[HSE06+D3] HgPtCl6 (space group No. 12), ε_[001] = -3%, uniaxial: calculated bandgap energy = 2.57 eV
[MACE-MPA-0 (machine-learned potential)] GeSi3 (space group No. 166): lowest zone-center optical phonon frequency (negative if imaginary) = 68.78 cm⁻¹
[DFT-PBEsol] SiGeO4 (space group No. 9) (remark: without LO-TO splitting): top zone-centre optical mode = 1083 cm⁻¹
[DFT (LDA)] ZnY3C (space group No. 221) (remark: doubtful: the average over energy may be far from the value at the Fermi level itself, and can even change the other way): electronic density of states near the Fermi level (within about 0.2 eV) = 1.368 states/eV per atom
[PET-OMAD-S (machine-learned potential)] SnGeSi4 (space group No. 156): ΔHf = 0.09 eV/atom
[HSE12] Pt2Cu3Ag3 (space group Fmmm): electronic density of states near the Fermi level (within about 0.4 eV) = 0.204 states/eV per atom
[PET-OMat-S (machine-learned potential)] InGa3P2As2 (space group No. 6): V/N = 23.7 Å³/atom
[DFT-HSE06] orthorhombic GeS (space group Pnma), +1.6% uniaxial strain along [001], other dimensions held: calculated minimum direct band gap = 1.877 eV [experiment: unstrained GeS (Pnma): smallest direct gap 1.6 eV (single crystal, room-temperature absorption)]
[DFT-PBEsol] Ga4AlBP6 (space group No. 156): V/N = 18.7 Å³/atom
[DFT-HSE06] CdZn3S4 (space group P3m1): calculated bandgap energy = 2.71 eV [experiment: Cd0.25Zn0.75S (alloy, P63mc): band gap 3.2 eV (film, optical absorption)]
[EAM (force field)] TiPt4Al (space group No. 65), +3% biaxial strain parallel to (001), zero out-of-plane strain (remark: doubtful: it relaxed to a cell whose proportions differ from the given one's by over 8%): total energy per atom referenced to zero strain = 29.49 meV/atom, mean in-plane stress σ∥ (positive = tensile) = 8.972 GPa
[DFT-PBEsol] Au2AgZn (space group P4/mmm), at 8 GPa: electronic density of states near the Fermi level (within about 0.2 eV) = 0.263 states/eV per atom, average vF = 11.99 10⁵ m/s
[DFT-PBEsol] MgY2In (space group No. 225): V/N = 25.6 Å³/atom
[r2SCAN+D3(BJ)] Ga2SeS (space group No. 156): V/N = 23.0 Å³/atom
[DFT-HSE06] Hf2Zr2CN3 (space group No. 164): ΔHf = -1.56 eV/atom
[DFT-PBEsol] Ta3MoGeP3 (space group No. 38): bulk elastic modulus = 206 GPa
[rVV10] Pt2Pd2Te6SeS (space group Cm): bulk elastic modulus = 58 GPa
[DFT-HSE06] Ag2AuIn (space group No. 123), in the Pd2AuIn lattice: lowest zone-center optical phonon frequency (negative if imaginary) = 83.96 cm⁻¹
[DFT-PBEsol] ZrCo2As2 (space group No. 139): bulk elastic modulus = 172 GPa
[MACE-MPA-0+D3(BJ) (machine-learned potential)] Cs2Zn3Zr2S8 (space group No. 2): polycrystalline shear modulus in the Voigt-Reuss-Hill approximation = 10.96 GPa, VRH-averaged elastic modulus E = 29.11 GPa, VRH Poisson's ratio = 0.328, longitudinal wave speed cL in a polycrystal = 3.369 km/s, transverse sound velocity vt of the polycrystalline aggregate = 1.706 km/s, Debye temperature from elastic wave velocities = 191.1 K
[DFT-PBEsol] Ba2IrBiO6 (space group No. 2): magnetic moment per atom = 0.20 μB/atom
[DFT (LDA)] double perovskite Ba2ScTaO6: ΔHf = -3.61 eV/atom
[SevenNet-0 (machine-learned potential)] KNa5H4F2 (space group No. 8): ΔHf = -1.00 eV/atom
[DFT (LDA)] In2SnF4 (space group No. 139) (remark: without LO-TO splitting): top zone-centre optical mode = 335 cm⁻¹